DFT results

Cs₂SnBrI₃ (Immm) by GGA-PBEsol → volume 47.9 Å³ per atom
SiSn (Fmmm) by r²SCAN → volume 28.5 Å³ per atom
NaLiPb2S3 (Cm) by PET-MAD-S 1.6 (machine-learned potential) → volume 26.3 Å³ per atom
ZrIr (Cmcm) by r²SCAN → volume 18.3 Å³ per atom; vs expt.: ZrIr (Pm-3m): volume 18.26 Å³/atom (diffraction)
hexagonal SrNiO₃ by PET-OMAD-S (machine-learned potential) → volume 11.7 Å³ per atom
BaS₃ (Aea2) by r2SCAN+D4 → volume 28.1 Å³ per atom; vs expt.: BaS3 (P21212): volume 24.16 Å³/atom (diffraction)
HfZrSi₄C₆ (Cm) by HSE → volume 12.0 Å³ per atom
InGa₃As₂P₂ (Pmm2) by r²SCAN → volume 22.8 Å³ per atom
AgBr₃ (R3̄m) by GGA-PBEsol → volume 30.1 Å³ per atom
LuLi₂Ag₃ (P3̄m1) by HSE → volume 18.9 Å³ per atom
NbSn (Cmcm) by GGA-PBEsol → volume 20.1 Å³ per atom
Ta₂Ti₂Cu₃ (P3m1) by LDA → volume 14.0 Å³ per atom
zircon-type BiVO₄ by MS1 → volume 14.6 Å³ per atom; vs expt.: volume 14.63 Å³/atom (diffraction)
BiSbTe₂O₇ (C2) by GGA-PBEsol → volume 15.8 Å³ per atom
Ga6Al4P8SbAs (Pm) by GFN1-xTB (tight binding) → volume 22.7 Å³ per atom
Ti₂W₂CoPt₃Si₈ (C2/m) by GGA-PBEsol → volume 14.1 Å³ per atom
CsTlSe₂ (I4/mcm) by PET-MAD-S 1.6 (machine-learned potential) → volume 34.8 Å³ per atom
CoNi₅Cu₁₀ (Cmmm) by GGA-PBEsol → volume 10.9 Å³ per atom
Y₂IrNi (P2₁/m) by GGA-PBEsol → volume 20.2 Å³ per atom
In₂Al₃P₃As₂ (Cm) by GGA-PBEsol → volume 23.2 Å³ per atom
MgBeHg₄S₆ (Cm) by optPBE-vdW → volume 23.9 Å³ per atom
Ti₆CSb₂ (Fm3̄m) by PET-OMat-S (machine-learned potential) → volume 16.3 Å³ per atom
hcp Cu by PET-MAD-S 1.6 (machine-learned potential) → volume 11.5 Å³ per atom; vs expt.: Cu (Fm-3m): volume 11.58 Å³/atom (diffraction)
Lu4Te3S3O (C2) by GGA-PBEsol → volume 23.7 Å³ per atom
MgZn₂SSe₂ (P3m1) by GGA-PBEsol → volume 22.4 Å³ per atom
CoNi3Cu2 (Pmn21) by PET-OMat-S (machine-learned potential) → volume 11.1 Å³ per atom
LaCu₂Au (Cmcm) by PET-OMat-S (machine-learned potential) → volume 20.4 Å³ per atom
Ga₂S₂Te (I4₁md) by r²SCAN → volume 26.0 Å³ per atom
RuRh3Co2 (P3m1) by MACE-MPA-0 (machine-learned potential) → volume 13.2 Å³ per atom
PdZn₃ (I4/mmm) by GGA-PBEsol → volume 13.7 Å³ per atom
LaCo₂As₂ (I4/mmm) by PET-OMat-S (machine-learned potential) → volume 17.4 Å³ per atom; vs expt.: volume 17.21 Å³/atom (298 K, diffraction)
Sr₃Au₂Sn₃Pb (Cm) by r²SCAN (remark: doubtful: this method may have relaxed the cell to another structure than the given one) → volume 29.7 Å³ per atom